Compound; Symmetry; System; Theory; Remark; Result; experiment
(11-20) ordered MnS0.5Se0.5 surface; P3m1; 4.0 Å film; PBEsol; not the ground state; surface energy 0.44 J/m²; -
rock-salt LiCl; Fm-3m; (110) surface, 3.6 Å film; LAK; -; ionization potential 7.49 eV; -
(10-10) wurtzite indium monoarsenide surface; P6_3mc; 7.5 Å film; PBEsol; -; "mean distance to the nearest neighbour 2.595 Å; distance between the film's outermost nuclei 5.597 Å; shortest distance between two atoms 2.559 Å"; -
Sc5InN6; C2/m; -; MACE-MPA-0+D3(BJ) (machine-learned potential); -; lowest optical phonon at the zone centre (negative if imaginary) 128.7 cm⁻¹; -
(10-10) HfMnGe surface; P-62m; 22.6 Å film; r2SCAN; -; computed band gap 0.00 eV; -
SnSSe; P3m1; sheet, 3 layers; LDA; doubtful; ionization potential 6.04 eV; -
LiAg2; P-3m1; neutral V_Ag defect, 27-atom cell; PBE; -; "mean outward shift of the defect site's first shell of neighbours -0.026 Å; largest shift of a host atom 0.034 Å"; -
GaAlNP; P3m1; (11-20) surface, 10.6 Å film; RPBE; doubtful: it includes the strain energy of another functional's geometry; surface energy 0.27 J/m²; -
(0001) ilmenite-type zinc tin trioxide surface; -; 4.7 Å film; PBEsol+D3(BJ); doubtful: it includes the strain energy of another functional's geometry; surface energy 1.03 J/m²; -
titanium(III) oxide chloride (TiOCl); Pmmn; -; r2SCAN+D3(BJ); -; "lattice constant a 3.246 Å; lattice constant b 3.997 Å; lattice constant c 7.427 Å; density 3.422 g/cm³; mean distance to the nearest neighbour 2.137 Å; mean spacing of the layers 7.427 Å"; a = 3.789 Å (orthorhombic layered, 293 K, powder x-ray diffraction, on the paper's own axes), density = 3.14 g/cm³ (298 K)
ordered GaSe0.5S0.5; P6_3mc; -; PBE+D3(BJ); -; volume 23.0 Å³ per atom; -
bismuth oxyselenide (Bi2O2Se); I4/mmm; -; PBEsol; -; "lattice constant a 3.871 Å; lattice constant c 12.13 Å; density 9.660 g/cm³; mean distance to the nearest neighbour 2.502 Å; shortest distance between two atoms 2.313 Å"; a = 3.886, c = 12.207 Å (high-resolution X-ray diffraction)